HSE06@PBE predicts that a (010)-oriented Cd3SSeTe surface (Cm) (d_slab = 6.5 Å) has a computed band gap of 2.4 eV. r2SCAN meta-GGA predicts that HCdOCl (P63mc) has a computed band gap of 3.1 eV. revPBE predicts that cubic ScN has a computed band gap of 0.0 eV. When it is measured, the band gap is 1.2 eV (rock salt, ARPES). DFT (PBE) predicts that a film with its surfaces parallel to the (0001) planes of Co (~14 Å thick, outermost Co replaced by Ir) has a computed band gap of 0.0 eV. DFT (PBE) gives Cu2HgAgLa4Sb8 (I-42m) a computed band gap of 0.0 eV. GW (G₀W₀@PBEsol) predicts that quartz-type GeO2 has a computed band gap of 5.7 eV. As measured, it has a band gap of 6.6 eV (hexagonal, quartz type). HSE06 hybrid DFT predicts that a (10-10) film of NbN (about 8 Å thick, with Ta for the outermost Nb) has a computed band gap of 0.0 eV. DFT-LDA predicts that a two-dimensional crystal of BiSnSbTe4 (R3m) (1 ML) has a computed band gap of 0.6 eV. HSE06 hybrid DFT gives TiGe2O6 (C2/c) a computed band gap of 4.9 eV. DFT (PBE) gives a (11-20)-oriented Mg2PBr surface (R3m) (d_slab = 16.9 Å) a computed band gap of 0.8 eV. RPBE predicts that a (11-20)-oriented Mg2AsCl surface (R3m) (d_slab = 10.9 Å) has a computed band gap of 0.8 eV. DFT (PBEsol) predicts that a (11-20)-oriented ordered GeS0.2Se0.4Te0.4 surface (R3m) (d_slab = 8.0 Å) has a computed band gap of 0.6 eV. DFT-LDA predicts that a two-dimensional crystal of SnCuS2 (P4mm) (thickness of 5 layers) has a computed band gap of 0.0 eV. DFT (PBEsol) predicts that InGaO3 (R3c) has a computed band gap of 1.7 eV. Experimentally, InGaO3 (β-Ga2O3 type, C2/m) has a band gap of 3.3 eV (approximate). DFT (PBEsol) predicts that a (001)-oriented ordered Zr0.5Ti0.5O2 surface (P2/c) (d_slab = 12.7 Å) has a computed band gap of 2.3 eV. Measurements on bulk Zr0.5Ti0.5O2 (alloy, Pbcn) find a band gap of 3.65 eV (diffuse reflectance at room temperature). HSE06@PBE gives Ba2Ag4HfZrO8 (P-1) a computed band gap of 3.3 eV. DFT (PBEsol) gives a (10-11)-oriented ilmenite-type NbNaO3 surface (d_slab = 13.3 Å) a computed band gap of 3.8 eV. In experiments on bulk NbNaO3 (Pbcm), the band gap is 3.4 eV (approximate typical value). PBE0@PBE predicts that ordered Ba1.25Sr0.75ZnS3 (Pm) has a computed band gap of 3.9 eV. DFT (PBE) predicts that MgO (Fm-3m) has a computed band gap of 5.1 eV. In the lab, it shows a band gap of 7.83 eV. DFT (PBEsol) predicts that ThGeTe (I4/mmm) has a computed band gap of 0.0 eV. DFT (PBE) predicts that a (010)-oriented ordered Zr0.5Ti0.5Si surface (P21/m) (d_slab = 7.4 Å) has a computed band gap of 0.0 eV. WC gives a (11-20)-oriented BiSb surface (R3m) (d_slab = 11.1 Å) (remark: doubtful: the gap is so narrow that the bands may be crossed or inverted) a computed band gap of 0.1 eV. DFT (PBE) gives Ta2O5 (Cmmm) a computed band gap of 2.2 eV. When Ta2O5 (phase not stated) is measured, the band gap is 4.0 eV (approximate). HSE06@PBE predicts that ordered Al0.75Ga0.25P (P-43m) has a computed band gap of 2.3 eV. DFT (PBE) gives YMn6Sn6 (P6/mmm) a computed band gap of 0.0 eV. PW91 gives a two-dimensional crystal of MoPBr a computed band gap of 0.2 eV. DFT-LDA predicts that the (010) surface of InGaAlAs3 (Imm2) (8.3 Å film) has a computed band gap of 1.1 eV. RPBE gives a (10-11)-oriented rhombohedral Bi surface (d_slab = 15.1 Å) a computed band gap of 0.0 eV. In experiments on bulk Bi (R-3m), the smallest direct gap is 0.01 eV (semimetal, gap at L point, approximate). HSE06@PBE predicts that ordered CaAl3.5Ga0.5O7 (P1) has a computed band gap of 5.4 eV. DFT (PBE) gives a (010)-oriented VTaO5 surface (P21/m) (d_slab = 7.5 Å) a computed band gap of 1.7 eV. BLYP predicts that a (010)-oriented HfTi2CN2 surface (Imm2) (d_slab = 6.5 Å) has a computed band gap of 0.0 eV. DFT (PBEsol) predicts that Nb2MgO5 (Cmcm) (remark: doubtful: the gap is so narrow that the bands may be crossed or inverted) has a computed band gap of 0.1 eV.